| Compound | Space group | System | Theory | Result | lab value |
|---|---|---|---|---|---|
| Cu2TaTi | P4/mmm, #123 | - | PBE | electronic density of states near the Fermi level (within about 0.2 eV) 1.089 states/eV per atom; avg. Fermi velocity v_F 2.048 10⁵ m/s; spin polarization P close to the Fermi level -1.55 %; largest on-site spin moment 0.163 Bohr magnetons | - |
| ordered Ga0.5In0.5N | P-4m2, #115 | - | PBEsol | modulus of rigidity (Hill average) 73.93 GPa; Hill-averaged Young's modulus 191.9 GPa; elastic constant C11 282.3 GPa; elastic constant C12 60.39 GPa; elastic constant C13 130.2 GPa | - |
| ordered ZnS0.5Te0.5 | R3m, #160 | -1.5% uniaxial deformation along [0001], cell otherwise fixed | PBEsol | orientationally averaged effective hole mass (harmonic average) 0.200 m_e; strain energy E_s 2.511 meV atom⁻¹; uniaxial stress (tension positive) -1.804 GPa | - |
| B3 AlAs | - | uniaxial strain ε = +1.5% along [110] | PBEsol | cell volume per atom 23 Å3/atom | unstrained AlAs (F-43m): volume = 22.67 Å³/atom (diffraction) |
| Ga2Li3 | R-3m, #166 | strained +5.4% in shear between [0001] and [11-20] | WC | electronic density of states near the Fermi level (within about 0.2 eV) 0.184 states/eV per atom | - |
| rock-salt LaS | Fm-3m | - | PBEsol | cell volume per atom 24 Å3/atom | volume = 24.24 Å³/atom (diffraction) |
| TaAs2 | I4/mmm | - | PBE | cell volume per atom 17 Å3/atom | - |
| wurtzite OZn | - | at 6 GPa | GLLB-SC | conduction-band effective mass 0.24 m_e | OZn (wurtzite, P63mc) at ambient pressure: electron mass = 0.275 m_e (6 K, cyclotron resonance) |
| perovskite CMgNi3 | - | - | PBEsol | electronic density of states near the Fermi level (within about 0.2 eV) 0.863 states/eV per atom; Drude ħω_p (rms average over x, y and z) 3.365 eV; ρ × λ (directional average) 11.12 10⁻¹⁶ Ω m² | plasma energy = 2.11 eV (polycrystal, 300 K, Drude-Lorentz fit to infrared conductivity) |
| N2SiZn | P3m1, #156 | +2% equibiaxial strain in (10-10), other strain components zero | PBE+D3(BJ) | strain energy E_s 10.69 meV atom⁻¹; average of the two in-plane principal stresses (tension taken as positive) 7.630 GPa | - |
| BiNa | P4/mmm, #123 | - | PBEsol | electronic density of states near the Fermi level (within about 0.2 eV) 0.352 states/eV per atom; avg. Fermi velocity v_F 11.18 10⁵ m/s | - |
| MgCdS2 | P3m1 | - | PBEsol | calculated band gap E_g 1.8 eV | - |
| TaMoN2 | P63/mmc | - | PBEsol | E_form -0.9 eV atom⁻¹ | - |
| rock salt MgSe | - | - | GW (G0W0 from PBE) | calculated band gap E_g 3.0 eV | MgSe (zinc blende, F-43m): band gap = 4.05 eV (300 K) |
| Al2CuRh | P4/mmm, #123 | - | LDA | E_form -0.6 eV atom⁻¹ | - |
| RhSe2 | P4_2/mnm, #136 | - | PBEsol | lowest q = 0 optical phonon frequency ν_opt (minus sign if imaginary) -104.1 1/cm | - |